formula  symmetry  case  lab value  theory  remark  result
YRh2Ga2  No. 67  tin-for-gallium substitution (4-fold site), on 1 of 12 sublattice sites  -  AM05  -  density of states N(E) averaged over approximately E_F ± 0.4 eV 0.509 states/eV per atom
CsK3Sc2In2O8  No. 12  -  -  HSE06  -  volume per atom 14.9 Å^3/atom
Al4PAsSb2  No. 38  -  -  r2SCAN  -  isotropic aggregate V_S 3.235 km/s; elastic Debye temperature θ_D 364.1 K
Ta2Pd3  No. 139  -  -  r2SCAN  -  formation energy from the elements -0.31 eV/atom
Cu3PS4  I-42m  As substituting for P, 1 in 4  -  PBEsol  -  energy at which optical absorption first reaches 10 per micrometre 1.475 eV; power reflection coefficient at 589 nm 31.43 %; real refractive index (589 nm) 3.377; extinction coefficient κ (λ = 589 nm) 0.735; real refractive index (193 nm) 2.407; extinction coefficient κ (λ = 193 nm) 1.596
NaLiZnTe2 (11-20)  No. 156  11.0-Å-thick slab  -  optB88-vdW  -  VBM depth below vacuum 5.10 eV
BaGeAsP  No. 24  -  -  PBEsol  -  isotropic aggregate V_S 2.038 km/s; elastic Debye temperature θ_D 227.6 K
ordered In0.75Ga0.25Se  No. 8  zinc-for-indium substitution (site 3 of 3), on 1 of 12 sublattice sites  -  HSE06+D3(BJ)  doubtful: it includes the strain energy of another functional's geometry  ΔE_sub 0.76 eV
NiSnSb  Pmn21  Pd substituting for Ni, 1 in 8  -  PBEsol  -  density of states N(E) averaged over approximately E_F ± 0.4 eV 0.364 states/eV per atom
SrPtAl6  P4/mmm  -  -  LDA  -  theoretical energy gap 0.00 eV
WCr3Al2C2  P3m1  -  -  PBEsol  without LO-TO splitting  highest optical phonon frequency at Γ 707 cm⁻¹
Ti4MoC4N  No. 166  neutral interstitial hydrogen, 40-atom supercell  -  r2SCAN+D3(BJ)+SOC  -  density of states N(E) averaged over approximately E_F ± 0.4 eV 0.269 states/eV per atom
Al4TiGeO10  No. 38  neutral vacant aluminum site (site 2 of 2), 48-atom supercell  -  HSE06  -  theoretical largest spacing between adjacent energy levels near the Fermi level 2.069 eV; theoretical E_LUMO − E_HOMO 2.069 eV; total spin moment per cell 3 Bohr magnetons; largest local magnetic moment (spin contribution) 0.763 Bohr magnetons
Rh2O3(II)-type aluminum oxide  -  tin-for-aluminum substitution, on 1 of 16 sublattice sites  undoped Al2O3 (α (sapphire), R-3c): band gap 8.8 eV  BEEF-vdW  doubtful: the cell isn't fully relaxed  theoretical largest spacing between adjacent energy levels near the Fermi level 3.144 eV; theoretical E_LUMO − E_HOMO 0.000 eV
Ti2Mo2SeTe7  P3m1  -  -  HISS  -  density of states N(E) averaged over approximately E_F ± 0.4 eV 0.088 states/eV per atom
CoNi2Al2  I4/mmm  (001) surface, 14.4 Å film  -  mBEEF  -  density of states N(E) averaged over approximately E_F ± 0.2 eV 0.590 states/eV per atom
NbMnRuIr  No. 216  -  -  TM  doubtful: it includes the strain energy of another functional's geometry  formation energy from the elements -0.29 eV/atom
Zr6GaSb2  P-62m  -  -  HSE06  -  theoretical energy gap 0.00 eV
CoNbGe2  P4/nmm  (100) surface, 7.4 Å film  -  r2SCAN  -  specific surface energy 1.89 J/m²
U2SiGeO8  No. 82  nitrogen-for-oxygen substitution (next to 1 Ge), x_N = 12.5%  -  HSE06  doubtful: the run may have ended in a false, metastable or unconverged electronic or spin state  theoretical largest spacing between adjacent energy levels near the Fermi level 1.305 eV; theoretical E_LUMO − E_HOMO 1.305 eV; largest local magnetic moment (spin contribution) 1.873 Bohr magnetons
YNi2Sb2  P4/nmm  -  -  r2SCAN+rVV10  -  volume per atom 19.0 Å^3/atom
WSSe  Pnma  -  WSSe (alloy, P63/mmc): optical gap 1.77 eV (1 layer, micro-photoluminescence peak)  r2SCAN+D3(BJ)  -  theoretical smallest direct gap 1.554 eV
Li3Tl2Br5  No. 12  -  -  r2SCAN  -  volume per atom 27.8 Å^3/atom
CrPd4  No. 87  -  -  HSE06  not the ground state  density of states N(E) averaged over approximately E_F ± 0.4 eV 0.592 states/eV per atom; spin polarization near the Fermi level 49.99 %; largest local magnetic moment (spin contribution) 3.673 Bohr magnetons
In2SbAsS6Se2  P1  -  -  PBEsol  doubtful: two programs disagree under PBEsol  effective mass of electrons 0.86 mₑ
Mg2ScNi9  No. 166  cadmium-for-magnesium substitution, on 1 of 6 sublattice sites  -  PBEsol  -  density of states N(E) averaged over approximately E_F ± 0.4 eV 1.068 states/eV per atom; spin polarization near the Fermi level -14.31 %; total spin moment per cell 4.899 Bohr magnetons; largest local magnetic moment (spin contribution) 0.220 Bohr magnetons
NbS2  R3m  sheet, 4 layers  -  HISS  -  electron work function 5.52 eV
ZrTiCu  -  (110)-oriented film, thickness ≈ 9 Å, Ag substituted for the outermost Cu  -  HSE06  -  magnetization M 0.41 μB/atom
KGeNO  Pca21  -  a = 5.738, b = 8.053, c = 5.217 Å (on the paper's own axes)  HSE06  -  a-axis lattice constant 5.746 angstrom; b-axis lattice constant 8.113 angstrom; cell length c 5.228 angstrom; mass density 3.863 g/cc; avg. NN distance r_NN 1.999 angstrom; separation of the closest pair of atoms 1.734 angstrom
ordered W0.75Mo0.25 (100)  No. 129  7.9-Å-thick slab  -  PBEsol  -  electron work function 4.20 eV
CaRhSiN (100)  No. 129  5.8-Å-thick slab  -  GAM  -  density of states N(E) averaged over approximately E_F ± 0.2 eV 0.297 states/eV per atom
Li3BaTa4O12  No. 204  neutral vacant lithium site, 40-atom supercell  -  r2SCAN  -  mean outward NN displacement Δr around the defect 0.132 angstrom; largest displacement of a host atom 0.133 angstrom